Relaxed structures from a DFT study of Cr on Y's site in YOF (R-3m)

They can include metastable forms and reference structures, such as a clean host or a free molecule. Learned potentials proposed many of the starting structures, and made any amorphous part.

A periodic cell (CrF22O22Y21, charge +3), relaxed in r2SCAN with forces of up to 0.14 eV/Å left:
66
Lattice="7.5924 -6.5752 0 -7.5924 -2.1917 6.2998 -1.8981 -7.6711 -6.2998" pbc="T T T"
F -0.045 -8.785 -5.595
Y 3.669 -13.085 -4.81
Y 1.86 -9.845 -4.508
O -1.926 -7.615 -4.17
O 2.039 -14.151 -3.881
O 3.783 -11.136 -3.91
O 1.794 -7.615 -3.93
O -0.09 -10.89 -3.837
Cr -1.899 -7.655 -2.473
O 5.694 -9.804 -2.353
O 2.003 -9.871 -2.304
O 0.039 -13.184 -2.215
O -1.891 -9.259 -2.171
O -3.286 -6.867 -2.085
O -0.493 -6.878 -2.142
Y 5.703 -7.632 -1.797
Y -3.945 -11.021 -1.662
Y 3.897 -10.889 -1.666
Y -5.699 -7.772 -1.677
Y 1.989 -7.746 -1.661
Y -0.046 -4.313 -1.69
Y 0.182 -11.004 -1.624
F 1.702 -5.593 -0.957
F 2.12 -12.134 -0.86
F -1.919 -11.775 -0.913
F -5.743 -12.031 -0.661
F -7.556 -8.798 -0.695
F 3.822 -8.794 -0.673
F -0.044 -2.199 -0.699
F -4.059 -8.99 -0.549
F 0.301 -8.954 -0.531
F -1.861 -5.156 -0.546
F -1.892 -14.16 0.581
F 0.031 -11.271 0.669
F 5.703 -7.66 0.668
F -5.749 -7.581 0.67
F 2.066 -7.517 0.746
F 0.173 -4.353 0.689
F 3.644 -4.388 0.659
F -3.824 -11.125 0.82
F -1.917 -7.634 0.769
F -3.827 -4.345 0.787
Y -7.484 -8.718 1.537
Y -0.001 -2.307 1.568
Y -1.899 -12.083 1.746
Y -3.741 -8.764 1.716
Y 3.806 -8.76 1.75
Y -0.03 -8.693 1.707
Y -1.934 -5.52 1.74
Y -5.698 -5.468 1.788
Y 1.905 -5.465 1.857
O -1.855 -9.884 2.231
O 1.844 -9.83 2.251
O -3.844 -6.594 2.303
O 0.012 -6.511 2.299
O -7.611 -6.75 2.423
O -1.782 -3.242 2.387
O -3.78 -8.806 4.004
O -0.028 -8.703 4.025
O -1.978 -5.495 4.029
O -5.747 -5.435 4.011
O -3.858 -2.222 3.952
Y -3.88 -6.593 4.522
Y -0.041 -6.52 4.528
Y -5.749 -3.269 4.508
F -1.966 -7.634 5.59

A periodic cell (CrF22O22Y21, charge +1, atomic moments summing to 1.9 μB), relaxed in r2SCAN:
66
Lattice="7.5924 -6.5752 0 -7.5924 -2.1917 6.2998 -1.8981 -7.6711 -6.2998" pbc="T T T"
F 0.003 -8.809 -5.624
Y 3.751 -13.138 -4.66
Y -1.897 -9.907 -4.641
Y 1.891 -9.857 -4.542
O -1.905 -7.646 -4.167
O 3.778 -11.061 -3.961
O 1.857 -7.63 -3.974
O 1.967 -14.183 -3.929
O -0.044 -10.925 -3.909
O 1.957 -9.87 -2.317
O 5.684 -9.834 -2.333
O -1.891 -9.452 -2.294
Cr -1.893 -7.671 -2.318
O -3.448 -6.78 -2.262
O -0.332 -6.799 -2.279
O 0.028 -13.157 -2.235
Y 5.688 -7.652 -1.755
Y 3.864 -10.961 -1.707
Y -3.857 -10.947 -1.71
Y 0.079 -10.935 -1.681
Y -5.66 -7.722 -1.696
Y 1.907 -7.721 -1.705
Y -0.053 -4.383 -1.694
F 2.036 -12.09 -0.813
F -1.916 -11.859 -0.839
F 1.762 -5.558 -0.847
F -5.683 -12.019 -0.69
F -7.554 -8.787 -0.673
F 3.777 -8.812 -0.696
F -0.043 -2.211 -0.686
F -4.016 -8.931 -0.561
F -1.887 -5.225 -0.564
F 0.246 -8.914 -0.541
F -1.872 -14.144 0.611
F 0.017 -11.164 0.681
F 5.653 -7.691 0.666
F -5.74 -7.591 0.694
F -1.908 -7.648 0.748
F 2.007 -7.57 0.738
F 0.107 -4.363 0.715
F 3.688 -4.381 0.663
F -3.794 -11.068 0.783
F -3.841 -4.361 0.767
Y -7.544 -8.747 1.649
Y -1.895 -12.067 1.747
Y -3.76 -8.754 1.725
Y 3.787 -8.766 1.739
Y -0.029 -8.718 1.722
Y -1.915 -5.509 1.737
Y -5.707 -5.476 1.786
Y 1.904 -5.468 1.814
O -1.872 -9.873 2.269
O 1.848 -9.843 2.28
O -3.825 -6.581 2.317
O 0.012 -6.543 2.309
O -1.837 -3.272 2.342
O -7.596 -6.668 2.39
O -3.791 -8.788 4.025
O -0.024 -8.728 4.039
O -5.728 -5.457 4.033
O -1.932 -5.483 4.03
O -3.837 -2.203 3.962
Y -5.729 -3.277 4.543
Y -3.833 -6.578 4.556
Y -0.015 -6.538 4.557
F -1.927 -7.648 5.648

A periodic cell (CrF22O22Y21, charge -1, atomic moments summing to 3.4 μB), relaxed in r2SCAN with forces of up to 0.19 eV/Å left:
66
Lattice="7.5924 -6.5752 0 -7.5924 -2.1917 6.2998 -1.8981 -7.6711 -6.2998" pbc="T T T"
F -0.006 -8.755 -5.614
Y 3.788 -13.131 -4.586
Y -1.885 -9.893 -4.59
Y 1.92 -9.855 -4.559
O 3.817 -10.955 -4.022
O 0.022 -10.939 -4.003
O -1.924 -7.695 -4.003
O 1.93 -7.695 -4.025
O 0.009 -13.127 -2.275
O -5.688 -9.863 -2.28
O -1.893 -9.899 -2.304
O 1.936 -9.879 -2.306
O 5.698 -9.848 -2.314
O -3.808 -6.551 -2.301
O 0.149 -6.504 -2.325
Cr -2.466 -8.004 -2.14
Y -3.799 -10.991 -1.748
Y 3.84 -10.969 -1.722
Y 0.022 -10.906 -1.72
Y -5.714 -7.653 -1.721
Y 1.87 -7.671 -1.725
Y 5.69 -7.674 -1.744
Y -0.02 -4.432 -1.727
F -5.701 -12.058 -0.688
F -1.908 -12.067 -0.689
F 1.903 -12.057 -0.672
F -7.592 -8.761 -0.705
F 3.815 -8.775 -0.672
F -3.747 -8.731 -0.69
F -0.014 -2.175 -0.673
F 0.151 -8.842 -0.613
F 1.946 -5.453 -0.639
F -1.897 -5.303 -0.601
F -1.89 -14.274 0.686
F -0.012 -10.989 0.694
F -3.789 -10.947 0.65
F -5.694 -7.69 0.687
F 5.683 -7.662 0.682
F 1.94 -7.636 0.714
F -3.849 -4.37 0.717
F 0.056 -4.369 0.709
F 3.82 -4.372 0.699
F -1.893 -7.658 0.83
Y -1.887 -12.054 1.728
Y -3.773 -8.753 1.731
Y 3.793 -8.763 1.739
Y -0.022 -8.738 1.699
Y -5.714 -5.466 1.748
Y -1.906 -5.509 1.698
Y 1.911 -5.465 1.75
Y -7.583 -8.778 1.809
O -1.898 -9.877 2.29
O 1.883 -9.843 2.302
O -7.604 -6.565 2.277
O -3.83 -6.559 2.304
O 0.028 -6.551 2.306
O 3.802 -6.566 2.309
O -1.9 -3.297 2.275
O -3.787 -8.761 4.005
O -0.016 -8.755 4.01
O -5.713 -5.467 4.02
O -1.906 -5.49 4.004
Y -3.817 -6.575 4.559
Y 0.006 -6.568 4.564
Y -5.714 -3.277 4.564
F -1.905 -7.66 5.619

A periodic cell (CrF22O22Y21, charge -3, atomic moments summing to 1.9 μB), relaxed in r2SCAN with forces of up to 0.14 eV/Å left:
66
Lattice="7.5924 -6.5752 0 -7.5924 -2.1917 6.2998 -1.8981 -7.6711 -6.2998" pbc="T T T"
F 0.025 -8.762 -5.631
Y 1.932 -9.868 -4.563
Y 3.788 -13.194 -4.497
Y -1.944 -9.864 -4.504
O 0.042 -10.915 -4.006
O 3.834 -10.941 -4.019
O -1.854 -7.657 -4.037
O 1.951 -7.697 -4.037
O -0.008 -13.145 -2.265
O -5.775 -9.907 -2.255
O 1.945 -9.86 -2.307
O 5.715 -9.831 -2.314
Cr -2.672 -8.122 -2.33
O 0.224 -6.46 -2.334
O -1.829 -9.916 -2.216
O -3.801 -6.485 -2.211
Y -3.792 -10.923 -1.806
Y -5.658 -7.682 -1.776
Y 3.836 -10.955 -1.719
Y 0.029 -10.924 -1.731
Y 1.884 -7.676 -1.722
Y 5.695 -7.668 -1.742
Y -0.015 -4.418 -1.721
F -5.686 -12.068 -0.691
F -1.911 -12.079 -0.674
F 1.872 -12.047 -0.654
F -7.602 -8.76 -0.685
F -3.781 -8.756 -0.684
F 3.815 -8.763 -0.663
F -0.019 -2.173 -0.668
F 0.192 -8.847 -0.599
F 1.967 -5.441 -0.625
F -1.874 -5.27 -0.589
F -3.778 -10.947 0.646
F 5.669 -7.671 0.634
F -1.883 -14.25 0.679
F -0.022 -10.983 0.704
F -5.683 -7.678 0.685
F 1.933 -7.636 0.704
F -3.871 -4.381 0.701
F 0.06 -4.37 0.704
F 3.824 -4.355 0.695
F -1.893 -7.68 0.826
Y -1.895 -12.059 1.722
Y -3.767 -8.756 1.723
Y -0.007 -8.743 1.694
Y -5.707 -5.457 1.742
Y -1.899 -5.535 1.699
Y -7.566 -8.77 1.799
Y 3.853 -8.719 1.791
Y 1.884 -5.428 1.76
O -1.943 -3.401 2.228
O -1.898 -9.875 2.289
O 1.875 -9.85 2.296
O -3.835 -6.568 2.306
O 0.027 -6.572 2.299
O -7.6 -6.548 2.272
O 3.703 -6.532 2.267
O -3.781 -8.76 4.005
O -0.018 -8.756 4.011
O -5.703 -5.472 4.024
O -1.908 -5.505 4.009
Y -3.795 -6.57 4.573
Y 0.002 -6.555 4.572
Y -5.734 -3.288 4.579
F -1.903 -7.671 5.624

A periodic cell (CrF22O22Y21, charge -3, atomic moments summing to 3.4 μB), relaxed in r2SCAN with forces of up to 0.22 eV/Å left:
66
Lattice="7.5924 -6.5752 0 -7.5924 -2.1917 6.2998 -1.8981 -7.6711 -6.2998" pbc="T T T"
F -0.004 -8.759 -5.616
Y 1.949 -9.851 -4.579
Y 3.785 -13.196 -4.544
Y -1.938 -9.922 -4.494
O 3.829 -10.959 -4.024
O 0.086 -10.891 -4.033
O 1.945 -7.687 -4.041
O -1.865 -7.648 -4.003
O -5.755 -9.912 -2.263
O 1.95 -9.868 -2.312
O 5.705 -9.836 -2.308
O -3.82 -6.477 -2.276
O 0.189 -6.486 -2.337
O 0.082 -13.18 -2.237
O -1.816 -9.809 -2.238
Cr -2.563 -8.017 -2.194
Y -3.732 -10.958 -1.833
Y -0.006 -10.955 -1.759
Y -5.637 -7.713 -1.766
Y 3.832 -10.948 -1.705
Y 1.869 -7.681 -1.718
Y 5.702 -7.658 -1.732
Y -0.024 -4.432 -1.726
F -5.705 -12.054 -0.683
F 1.893 -12.044 -0.662
F -7.598 -8.768 -0.675
F 3.817 -8.759 -0.662
F -3.751 -8.734 -0.653
F -0.022 -2.176 -0.659
F -1.901 -12.053 -0.644
F 0.171 -8.857 -0.618
F 1.938 -5.457 -0.62
F -1.892 -5.31 -0.602
F -3.77 -10.948 0.638
F -1.896 -14.26 0.672
F -0.016 -10.999 0.698
F -5.681 -7.675 0.681
F 1.932 -7.651 0.697
F 5.686 -7.663 0.658
F -3.871 -4.378 0.696
F 0.05 -4.363 0.654
F 3.832 -4.364 0.687
F -1.896 -7.672 0.804
Y -1.898 -12.064 1.73
Y -0.015 -8.774 1.685
Y -3.766 -8.744 1.731
Y -5.7 -5.469 1.737
Y -1.847 -5.498 1.737
Y -7.578 -8.776 1.788
Y 3.802 -8.717 1.776
Y 1.835 -5.415 1.796
O -1.993 -3.334 2.202
O -1.905 -9.88 2.297
O 1.873 -9.863 2.299
O 0.029 -6.651 2.275
O -7.607 -6.559 2.271
O -3.829 -6.565 2.307
O 3.731 -6.522 2.267
O -3.787 -8.765 4.013
O -0.019 -8.756 4.015
O -5.723 -5.476 4.023
O -1.97 -5.533 4.039
Y 0.011 -6.492 4.531
Y -3.829 -6.578 4.583
Y -5.731 -3.281 4.582
F -1.906 -7.676 5.63

A periodic cell (CrF22O22Y21, charge -2, atomic moments summing to 2.7 μB), relaxed in r2SCAN with forces of up to 0.10 eV/Å left:
66
Lattice="7.5924 -6.5752 0 -7.5924 -2.1917 6.2998 -1.8981 -7.6711 -6.2998" pbc="T T T"
F -0.008 -8.755 -5.617
Y 1.923 -9.868 -4.565
Y 3.791 -13.19 -4.544
Y -1.94 -9.856 -4.545
O 3.82 -10.966 -4.015
O 0.019 -10.922 -4
O -1.863 -7.656 -3.992
O 1.946 -7.706 -4.03
O 0.003 -13.127 -2.275
O -5.767 -9.905 -2.261
O -1.855 -9.914 -2.276
O 1.946 -9.878 -2.307
O 5.7 -9.843 -2.318
O -3.801 -6.519 -2.272
O 0.222 -6.465 -2.333
Cr -2.591 -8.079 -2.216
Y -3.808 -10.928 -1.79
Y -5.672 -7.69 -1.764
Y 5.691 -7.672 -1.751
Y 3.843 -10.965 -1.716
Y 0.032 -10.915 -1.72
Y 1.887 -7.675 -1.718
Y -0.013 -4.421 -1.722
F -5.704 -12.062 -0.685
F -1.909 -12.068 -0.686
F 1.896 -12.063 -0.669
F -7.599 -8.755 -0.697
F 3.822 -8.768 -0.665
F -3.762 -8.745 -0.66
F -0.025 -2.173 -0.67
F 0.178 -8.844 -0.61
F 1.967 -5.441 -0.625
F -1.882 -5.286 -0.595
F -3.786 -10.956 0.647
F 5.685 -7.658 0.646
F -1.892 -14.27 0.685
F -0.016 -10.987 0.693
F -5.687 -7.686 0.688
F 1.938 -7.639 0.71
F -3.863 -4.373 0.708
F 0.06 -4.356 0.705
F 3.83 -4.361 0.701
F -1.891 -7.673 0.837
Y -1.898 -12.063 1.719
Y -3.771 -8.757 1.731
Y -0.011 -8.74 1.693
Y -5.711 -5.46 1.741
Y -1.906 -5.527 1.696
Y 1.891 -5.44 1.748
Y -7.562 -8.768 1.806
Y 3.835 -8.734 1.777
O -1.915 -3.372 2.239
O -1.898 -9.882 2.287
O 1.876 -9.847 2.297
O -7.607 -6.551 2.272
O -3.834 -6.564 2.307
O 0.026 -6.556 2.304
O 3.735 -6.532 2.277
O -3.78 -8.758 4.006
O -0.024 -8.75 4.007
O -5.71 -5.471 4.019
O -1.903 -5.491 4.006
Y -3.803 -6.564 4.569
Y 0.007 -6.556 4.571
Y -5.738 -3.287 4.574
F -1.904 -7.662 5.623

A periodic cell (CrF22O22Y21, charge -2, atomic moments summing to 4.1 μB), relaxed in r2SCAN:
66
Lattice="7.5924 -6.5752 0 -7.5924 -2.1917 6.2998 -1.8981 -7.6711 -6.2998" pbc="T T T"
F 0.089 -8.834 -5.652
Y 3.812 -13.165 -4.551
Y -1.886 -9.865 -4.565
Y 1.926 -9.866 -4.564
O -1.884 -7.673 -4.357
O 0.035 -10.962 -4.008
O 3.814 -10.977 -4.011
O 1.919 -7.67 -4.025
O 0.019 -13.146 -2.264
O -5.727 -9.882 -2.323
O -1.866 -9.91 -2.319
O 1.926 -9.869 -2.326
O 5.687 -9.839 -2.302
O 0.031 -6.574 -2.31
O -3.831 -6.538 -2.283
Cr -2.028 -7.743 -2.124
Y -3.767 -10.91 -1.755
Y 3.817 -10.988 -1.729
Y 0.002 -10.914 -1.735
Y -5.64 -7.674 -1.729
Y 1.849 -7.681 -1.74
Y 5.681 -7.671 -1.722
Y -0.041 -4.444 -1.719
F -5.653 -12.058 -0.71
F -1.9 -12.018 -0.707
F 1.896 -12.022 -0.661
F -7.583 -8.782 -0.675
F 3.757 -8.792 -0.688
F 1.9 -5.475 -0.673
F -0.023 -2.181 -0.676
F -3.993 -8.886 -0.569
F 0.169 -8.863 -0.586
F -1.905 -5.29 -0.584
F -1.871 -14.15 0.647
F -3.767 -11.016 0.715
F -0.027 -11.014 0.716
F 5.605 -7.711 0.654
F -5.735 -7.614 0.714
F 1.934 -7.629 0.715
F -3.85 -4.377 0.736
F 0.058 -4.375 0.714
F 3.803 -4.384 0.679
F -1.908 -7.659 0.829
Y -1.9 -12.058 1.748
Y 3.783 -8.77 1.738
Y -3.782 -8.75 1.731
Y -0.032 -8.741 1.716
Y -1.899 -5.495 1.725
Y -7.588 -8.769 1.75
Y -5.725 -5.472 1.761
Y 1.92 -5.469 1.765
O -1.905 -9.864 2.305
O 1.854 -9.855 2.293
O -7.606 -6.573 2.325
O -3.825 -6.557 2.318
O 0.028 -6.555 2.307
O 3.803 -6.571 2.302
O -1.903 -3.294 2.277
O -3.799 -8.759 4.029
O -0.018 -8.751 4.019
O -5.71 -5.475 4.037
O -1.886 -5.487 4.009
Y -3.798 -6.563 4.57
Y 0.014 -6.556 4.577
Y -5.711 -3.282 4.57
F -1.895 -7.658 5.633

A periodic cell (CrF22O22Y21, atomic moments summing to 2.7 μB), relaxed in r2SCAN with forces of up to 0.13 eV/Å left:
66
Lattice="7.5924 -6.5752 0 -7.5924 -2.1917 6.2998 -1.8981 -7.6711 -6.2998" pbc="T T T"
F -0.016 -8.782 -5.609
Y 3.754 -13.143 -4.602
Y -1.896 -9.863 -4.584
Y 1.902 -9.859 -4.56
O 3.785 -11.021 -3.985
O -0.031 -10.936 -3.962
O -1.916 -7.617 -4.047
O 1.898 -7.65 -4.011
O 0.012 -13.138 -2.265
O -5.72 -9.866 -2.334
O 1.936 -9.873 -2.33
O 5.686 -9.864 -2.314
O -1.864 -9.568 -2.276
O -0.144 -6.767 -2.274
O -3.665 -6.702 -2.272
Cr -1.911 -7.623 -2.155
Y 3.827 -10.994 -1.72
Y -3.805 -10.904 -1.725
Y 0.016 -10.897 -1.712
Y -5.667 -7.686 -1.716
Y 1.883 -7.708 -1.719
Y 5.684 -7.671 -1.741
Y -0.039 -4.428 -1.707
F -1.912 -11.936 -0.781
F -5.692 -12.013 -0.688
F 1.957 -12.045 -0.727
F -7.577 -8.782 -0.679
F 3.79 -8.803 -0.684
F 1.83 -5.513 -0.746
F -0.027 -2.208 -0.685
F -3.968 -8.877 -0.596
F 0.216 -8.9 -0.56
F -1.896 -5.364 -0.642
F -1.875 -14.184 0.643
F -0.008 -11.105 0.706
F -3.777 -11.041 0.737
F -1.893 -7.671 0.674
F 5.682 -7.674 0.682
F -5.734 -7.613 0.695
F 1.966 -7.608 0.72
F -3.805 -4.376 0.735
F 0.04 -4.369 0.709
F 3.736 -4.374 0.669
Y -1.896 -12.071 1.75
Y -7.556 -8.767 1.705
Y -3.764 -8.757 1.712
Y 3.786 -8.765 1.735
Y -0.024 -8.744 1.715
Y -1.903 -5.499 1.718
Y -5.706 -5.482 1.757
Y 1.893 -5.469 1.769
O -1.886 -9.871 2.286
O 1.866 -9.857 2.28
O -3.804 -6.578 2.3
O 0.003 -6.561 2.299
O 3.815 -6.54 2.321
O -1.851 -3.268 2.324
O -7.593 -6.646 2.369
O -3.796 -8.775 4.02
O -0.018 -8.747 4.027
O -5.714 -5.478 4.02
O -1.912 -5.466 4.013
Y -5.715 -3.284 4.549
Y -3.807 -6.57 4.557
Y -0.005 -6.549 4.561
F -1.913 -7.652 5.636

A periodic cell (CrF22O22Y21, charge +2, atomic moments summing to 0.9 μB), relaxed in r2SCAN with forces of up to 0.12 eV/Å left:
66
Lattice="7.5924 -6.5752 0 -7.5924 -2.1917 6.2998 -1.8981 -7.6711 -6.2998" pbc="T T T"
F -0.022 -8.8 -5.593
Y 3.706 -13.112 -4.747
Y -1.892 -9.939 -4.661
Y 1.882 -9.855 -4.53
O -1.929 -7.616 -4.182
O 1.848 -7.624 -3.967
O 2.01 -14.162 -3.894
O 3.782 -11.109 -3.926
O -0.05 -10.923 -3.881
Cr -1.917 -7.645 -2.416
O 1.981 -9.863 -2.316
O 5.687 -9.814 -2.336
O -1.858 -9.355 -2.288
O -0.388 -6.881 -2.253
O 0.03 -13.177 -2.22
O -3.36 -6.833 -2.163
Y 5.697 -7.639 -1.772
Y -3.903 -10.979 -1.688
Y 0.129 -10.963 -1.659
Y 3.875 -10.906 -1.679
Y -5.701 -7.755 -1.674
Y 1.94 -7.732 -1.691
Y -0.052 -4.343 -1.679
F 2.084 -12.114 -0.854
F -1.918 -11.808 -0.905
F 1.728 -5.573 -0.913
F -5.713 -12.018 -0.672
F -7.559 -8.8 -0.666
F 3.789 -8.803 -0.683
F -0.046 -2.2 -0.681
F -4.04 -8.961 -0.554
F -1.876 -5.199 -0.559
F 0.292 -8.95 -0.518
F -1.881 -14.129 0.59
F 0.023 -11.248 0.662
F 5.665 -7.679 0.666
F -5.755 -7.581 0.684
F 2.04 -7.534 0.744
F 0.141 -4.351 0.706
F 3.673 -4.393 0.654
F -3.795 -11.11 0.796
F -1.911 -7.639 0.761
F -3.839 -4.354 0.777
Y -7.511 -8.737 1.615
Y -3.746 -8.761 1.72
Y 3.793 -8.762 1.746
Y -0.029 -8.696 1.72
Y -1.929 -5.512 1.739
Y -1.891 -12.077 1.755
Y -5.708 -5.473 1.792
Y 1.907 -5.465 1.84
O -1.857 -9.878 2.251
O 1.839 -9.837 2.268
O -3.839 -6.588 2.31
O 0.009 -6.52 2.306
O -7.601 -6.709 2.421
O -1.816 -3.26 2.363
O -3.784 -8.798 4.018
O -0.027 -8.71 4.038
O -1.963 -5.488 4.032
O -5.74 -5.442 4.028
O -3.856 -2.212 3.958
Y -3.861 -6.586 4.539
Y -0.033 -6.521 4.546
Y -5.745 -3.271 4.532
F -1.944 -7.639 5.624

A periodic cell (CrF22O22Y21, charge -3, atomic moments summing to 3.4 μB), relaxed in r2SCAN with forces of up to 0.12 eV/Å left:
66
Lattice="7.5924 -6.5752 0 -7.5924 -2.1917 6.2998 -1.8981 -7.6711 -6.2998" pbc="T T T"
F 0.087 -8.852 -5.674
Y 1.904 -9.852 -4.563
Y 3.871 -13.152 -4.519
Y -1.885 -9.929 -4.54
O -1.885 -7.786 -4.352
O 0.058 -10.98 -3.994
O 3.734 -10.958 -4.045
O 1.911 -7.666 -4.019
O 0.008 -13.16 -2.261
O -1.884 -9.996 -2.338
O -5.729 -9.897 -2.305
O 1.925 -9.879 -2.323
O 5.68 -9.756 -2.296
Cr -1.889 -7.058 -2.207
O -3.866 -6.643 -2.233
O 0.085 -6.643 -2.244
Y 3.874 -11.031 -1.778
Y -0.103 -4.459 -1.756
Y -3.754 -10.925 -1.723
Y -0.002 -10.922 -1.72
Y -5.677 -7.708 -1.699
Y 1.9 -7.719 -1.728
Y 5.686 -7.652 -1.711
F -5.646 -12.078 -0.703
F -1.901 -12.062 -0.671
F 1.9 -12.035 -0.667
F -7.595 -8.796 -0.659
F 3.758 -8.823 -0.679
F 1.907 -5.485 -0.678
F -0.028 -2.21 -0.677
F -3.976 -8.899 -0.578
F 0.192 -8.889 -0.566
F -1.912 -5.081 -0.428
F -1.866 -14.191 0.623
F -3.762 -11.016 0.721
F -0.039 -11.023 0.723
F 5.585 -7.723 0.652
F -5.725 -7.625 0.711
F 1.948 -7.629 0.723
F 0.104 -4.401 0.749
F 3.79 -4.41 0.674
F -1.91 -7.637 0.809
F -3.89 -4.376 0.778
Y -3.782 -8.765 1.719
Y -0.047 -8.759 1.712
Y 3.777 -8.778 1.742
Y -1.9 -12.135 1.789
Y -7.653 -8.743 1.783
Y -5.701 -5.462 1.758
Y -1.904 -5.51 1.772
Y 1.937 -5.485 1.765
O -1.905 -9.857 2.295
O 1.838 -9.844 2.307
O -3.818 -6.578 2.333
O 0.027 -6.576 2.316
O 3.815 -6.587 2.325
O -7.532 -6.542 2.299
O -1.931 -3.307 2.295
O -3.791 -8.766 4.034
O -0.016 -8.757 4.033
O -5.698 -5.473 4.038
O -1.887 -5.5 4.036
Y -3.819 -6.576 4.589
Y 0.012 -6.566 4.575
Y -5.722 -3.302 4.581
F -1.887 -7.66 5.651

A periodic cell (CrF44O44Y43, charge +1, atomic moments summing to 1.9 μB), relaxed in r2SCAN:
132
Lattice="-1.8981 -1.0959 12.5995 -11.3886 2.1917 -6.2998 3.7962 -10.9587 -6.2998" pbc="T T T"
O -7.582 -8.775 -10.454
O -7.583 -4.37 -8.65
Cr -7.584 -8.772 -8.608
O -6.026 -7.877 -8.602
Y -3.788 -8.834 -8.011
Y -5.738 -5.471 -8.015
F -3.924 -6.665 -7.134
F -1.913 -9.888 -7.007
F -9.445 -3.309 -7.003
F -7.582 -6.363 -6.913
F -1.954 -5.521 -5.677
F -7.578 -8.772 -5.627
F 0.004 -8.792 -5.649
F -3.724 -8.72 -5.601
F -9.556 -5.46 -5.604
F -5.609 -5.469 -5.607
F -7.615 -2.166 -5.593
F -9.46 1.081 -5.64
Y 1.878 -9.851 -4.68
Y -1.89 -9.868 -4.557
Y -5.705 -9.848 -4.617
Y -7.575 -6.611 -4.616
Y -3.779 -6.58 -4.561
Y 0.007 -6.592 -4.568
Y -9.474 -3.3 -4.551
Y -5.678 -3.305 -4.569
Y -7.578 -0.014 -4.58
O -5.67 -7.672 -4.024
O -1.856 -7.678 -4
O 1.9 -7.731 -3.997
O -7.584 -4.401 -4.032
O -3.768 -4.381 -3.999
O -9.544 -1.075 -3.969
O -5.672 -1.107 -4.028
O 2.249 -10.057 -2.309
O -5.685 -9.859 -2.308
O -1.882 -9.89 -2.292
O -7.568 -6.587 -2.302
O -3.764 -6.589 -2.308
O 0.042 -6.589 -2.283
O -9.454 -3.277 -2.28
O -5.683 -3.301 -2.302
O -1.869 -3.287 -2.306
O -7.551 -0.031 -2.344
O -3.773 -0.004 -2.308
O -11.375 0.392 -2.297
Y -9.471 -7.667 -1.776
Y -5.668 -7.672 -1.764
Y -7.572 -4.404 -1.753
Y 0.009 -4.406 -1.761
Y -5.655 -1.116 -1.756
Y -1.873 -1.099 -1.789
Y -1.866 -7.687 -1.742
Y 1.963 -7.656 -1.716
Y -3.771 -4.39 -1.745
Y -9.429 -1.071 -1.711
F 0.141 -8.854 -0.828
F -7.583 -8.778 -0.698
F -3.774 -8.768 -0.687
F -9.487 -5.485 -0.708
F -5.653 -5.48 -0.681
F -1.884 -5.488 -0.691
F -7.561 -2.171 -0.68
F -3.781 -2.206 -0.707
F 0.02 -2.19 -0.698
F -9.277 0.979 -0.615
F -0.034 -10.908 0.695
F -9.474 -7.663 0.656
F -5.689 -7.681 0.662
F -1.822 -7.699 0.651
F -7.588 -4.428 0.686
F -3.746 -4.366 0.716
F 0.024 -4.391 0.654
F -9.505 -1.17 0.686
F -5.63 -1.086 0.708
F -1.899 -1.109 0.651
Y -7.548 -8.757 1.624
Y 0.016 -2.237 1.626
Y -3.79 -8.779 1.733
Y 0.011 -8.769 1.734
Y -9.473 -5.485 1.712
Y -5.68 -5.488 1.735
Y -1.88 -5.483 1.743
Y -11.382 -2.201 1.727
Y -7.588 -2.192 1.723
Y -3.785 -2.196 1.719
O -1.911 -9.86 2.284
O 1.908 -9.858 2.274
O -5.736 -9.832 2.329
O -7.571 -6.647 2.321
O -3.779 -6.593 2.27
O 0.003 -6.554 2.309
O -9.476 -3.304 2.282
O -5.691 -3.305 2.264
O -1.818 -3.268 2.331
O -11.372 -0.013 2.269
O -7.585 -0.001 2.262
O -3.724 0.035 2.33
O -3.798 -8.786 4.014
O 0.006 -8.763 3.988
O -5.702 -5.488 4.011
O -1.917 -5.476 4.015
O -11.391 -2.201 3.98
O -7.582 -2.192 3.996
O -3.82 -2.219 3.956
Y -1.896 -9.863 4.539
Y -9.487 -3.277 4.544
Y -5.708 -3.304 4.548
Y -11.372 0.001 4.521
Y -7.594 0.005 4.541
Y -3.8 -6.593 4.551
Y 0.009 -6.566 4.554
Y -1.936 -3.265 4.588
Y -3.782 -0.064 4.585
F 0.008 -4.255 5.466
F 0.021 -10.961 5.595
F -1.882 -7.677 5.613
F -7.634 -4.408 5.593
F -3.781 -4.362 5.595
F -9.485 -1.106 5.585
F -5.666 -1.105 5.603
F -2.079 -1.211 5.675
F 0.022 -6.55 6.959
F -1.86 -3.361 6.988
F -5.703 -3.312 6.955
F -7.62 0.001 6.988
Y -3.786 -4.388 8.017
Y -5.679 -1.1 8.016
Y -1.855 -1.081 7.975
O -3.779 -2.196 8.545
O -1.907 -5.524 8.568
O -1.878 -1.095 10.282
